DFT results

tetragonal Al4AsSb3 in I-42m; r²SCAN; heat of formation -0.33 eV atom⁻¹
(1 1 0) tetragonal MgZrZn2 surface in P4/mmm, 8.7 Å thick film; HSE06; calculated energy gap 0.00 eV
orthorhombic Au4Ag3Bi in Pmma, neutral Ag-site vacancy (site 3 of 3), 32-atom cell, μi = μi(pure element); PBEsol (remark: doubtful: the cell, or its vacuum, may be too small for this result); ΔEf 0.42 eV
HfSnPtSe6, vanadium dopant on a Sn site in a sheet, sublattice concentration 1/4; HISS (remark: doubtful: the cell isn't fully relaxed); electron affinity χ 5.14 eV
tetragonal Ti3Cu4In in P4/mmm, Sn dopant on an In site, sublattice concentration 1/4; PET-OMat-S (machine-learned potential); energy of substitution -0.16 eV
HfSnSe2Te2 in C2/m, (100) surface, 18.6 Å film; PBEsol; E_surf 0.07 J/m²
rhombohedral TeO3 in R-3c, Se dopant on a Te site, sublattice concentration 1/8; RS-DDH; calculated widest DOS gap near the Fermi level EF 3.173 eV; calculated HOMO-LUMO gap 3.173 eV [experiment: undoped TeO3 (VF3-type rhombohedral (phase I, beta-TeO3), R-3c): band gap = 3.25 eV (powder)]
cubic Ir7Si in Fm-3m, neutral Si-site vacancy, 32 atoms per supercell; OFR2 (remark: doubtful: the k-mesh, or the interpolation on it, may be too coarse); electronic density of states near the Fermi level (within about 0.4 eV) 0.875 states/eV per atom
monoclinic Sn2InSbTe5 in P21, Cd dopant on a Sb site, sublattice concentration 1/4; r2SCAN+rVV10; calculated widest DOS gap near the Fermi level EF 0.720 eV; calculated HOMO-LUMO gap 0.000 eV
Pd4CuSn in C2/m, (010) surface, 12.9 Å film; PBEsol; E_surf 1.70 J/m²
triclinic ZrSc17As6P9S3 in P1; optPBE-vdW; electronic density of states near the Fermi level (within about 0.4 eV) 0.254 states/eV per atom
tetragonal GeSe2 in I-42d, Pb dopant on a Ge site, sublattice concentration 1/10; LDA (remark: doubtful: it includes the strain energy of another functional's geometry); energy of substitution 0.77 eV
TaNbMo2 in P4/mmm; rMS-RPBEl; electronic density of states near the Fermi level (within about 0.2 eV) 0.600 states/eV per atom; mean carrier speed at the Fermi energy 7.337 10⁵ m/s
trigonal CV2 in P-3m1, Sn dopant on a vanadium site, sublattice concentration 1/18; r²SCAN; electronic density of states near the Fermi level (within about 0.4 eV) 0.521 states/eV per atom
UAs in Pm-3m, (110) surface, 14.6 Å film; PBEsol; ⟨dNN⟩ 2.946 Å; distance between the top and bottom atomic planes of the slab 12.42 Å; shortest interatomic distance 2.871 Å
triclinic SrPt5Sb in P-1; HSE06; electronic density of states near the Fermi level (within about 0.4 eV) 0.481 states/eV per atom
rhombohedral KLi6TaO6 in R-3m, neutral Ta-site vacancy, 56 atoms per supercell; r2SCANh; calculated widest DOS gap near the Fermi level EF 3.503 eV; calculated HOMO-LUMO gap 1.263 eV; total magnetic moment per cell 5 Bohr magnetons; largest atomic spin magnetic moment 0.643 Bohr magnetons
MnPdNiGa in I-4m2, (100) surface, 3.8 Å film; HSE06; electronic density of states near the Fermi level (within about 0.2 eV) 0.396 states/eV per atom; largest atomic spin magnetic moment 4.442 Bohr magnetons
orthorhombic La2Sc2O4SeS in Amm2; HSE06; V/N 17.6 Å^3/atom
(0 0 1) monoclinic La3NPBi surface in P21/m, 9.3 Å thick film; PET-OMat-S (machine-learned potential); E_surf 0.55 J/m²
(1 0 0) orthorhombic TaNb2Ru5 surface in Pbam, 8.1 Å thick film; LDA; electronic density of states near the Fermi level (within about 0.2 eV) 0.880 states/eV per atom
(1 0 0) monoclinic Cu2Ge3O8 surface in C2/m, 9.6 Å thick film; r²SCAN (remark: not the ground state); E_vac − E_VBM 6.27 eV
(1 0 0) orthorhombic Cd5S2Te3 surface in Imm2, 6.6 Å thick film; r²SCAN; E_surf 0.33 J/m²
(1 0 0) tetragonal FrNa2SbS4 surface in I-42m, 11.0 Å thick film; HISS; calculated direct band gap 3.861 eV